compound & space group & system & functional & remark & result & observed \\
\hline
CsCl-type lead selenide & - & - & PET-MAD-S 1.6 (machine-learned potential) & doubtful: it includes the strain energy of another functional's geometry & formation energy -0.42 eV/atom & PbSe (Fm-3m): formation enthalpy = -102.9 kJ/mol, or -0.5332 eV/atom (298 K) \\
LaGa$_{2}$ & P6/mmm, #191 & - & SevenNet-0 (machine-learned potential) & - & volume 24.1 Å³/atom & volume = 23.72 Å³/atom (293 K, diffraction) \\
NbWS$_{3}$Se & P3m1, #156 & -1.2% isotropic strain within the (0001) plane & GFN1-xTB (tight binding) & - & volume 16.7 Å³/atom & - \\
bismuth sulfide & - & 2D sheet, under an in-plane biaxial strain of +1.2% & GGA-PBEsol & - & mean distance to the nearest neighbour 2.775 Å; height between the outermost atoms 6.504 Å; shortest distance from S to its first shell of neighbours 2.727 Å; longest distance from S to its first shell of neighbours 2.965 Å & - \\
LuPb$_{2}$NbO$_{6}$ & P4/mmm, #123 & - & GGA-PBEsol & - & volume 14.1 Å³/atom & - \\
Pb$_{3}$GeSSe$_{2}$Te & - & 2D sheet & HSEsol & - & calculated smallest direct gap 1.563 eV & - \\
ZrTaTi$_{2}$Si$_{4}$ & Pmmm, #47 & - & PET-OMAD-S (machine-learned potential) & - & lowest optical phonon at the zone centre (negative if imaginary) -60.44 cm⁻¹ & - \\
Mn$_{2}$HgSn & Pmmm, #47 & +1.5% isotropic strain within the (100) plane & GGA-PBE & - & density of states within about 0.4 eV of the Fermi level 0.674 states/eV per atom; largest spin moment on one atom 3.546 μB; energy relative to the unstrained cell 2.406 meV/atom; mean in-plane stress, positive in tension 1.383 GPa & - \\
zinc-blende AlAs & F-43m & - & PBE0@PBE & - & calculated band gap 2.78 eV & band gap = 2.16 eV (cubic, indirect) \\
Sr$_{2}$SnS$_{4}$ & Ama2, #40 & - & GLLB-SC & - & electron effective mass 0.59 m_e & - \\
Ta$_{2}$S$_{5}$ & C2/m, #12 & - & r²SCANh & doubtful: the step to a band edge, which was taken from another method's bands, may not hold here & calculated smallest direct gap 1.319 eV & - \\
MnFeAs & P4/nmm, #129 & (001) in-plane biaxial strain of +1.5%, no out-of-plane cell relaxation & GGA-PBEsol & - & density of states within about 0.4 eV of the Fermi level 0.745 states/eV per atom; largest spin moment on one atom 3.096 μB; energy relative to the unstrained cell 5.578 meV/atom; mean in-plane stress, positive in tension 4.205 GPa & unstrained MnFeAs (P4/nmm): ordered moment = 3.6 μB (for Mn, neutron diffraction) \\